DFT results

formula & symmetry & case & measured & theory & result \\
\hline
defect chalcopyrite HgGa2Se4 & I-4 & - & - & r²SCAN & hole mass (harmonic mean over directions) 0.295 m_e \\
TiSi4C5 & I-4m2 & - & - & PET-MAD-S 1.6 (machine-learned potential) & elastic constant C44 125.9 GPa; Poisson's ratio (Hill average) 0.248; longitudinal speed of sound in a polycrystal 10.40 km/s; transverse speed of sound in a polycrystal 6.019 km/s; elastic Debye temperature 897.6 K \\
Sc4Te & P-42_1c & - & - & GGA-PBEsol & volume 23.9 Å³ per atom \\
KLaTe2 & R-3m & -1% [1-100] uniaxial strain & unstrained KLaTe2 (R-3m): volume 38.36 Å³/atom (diffraction) & MACE-MPA-0 (machine-learned potential) & volume 39.9 Å³ per atom \\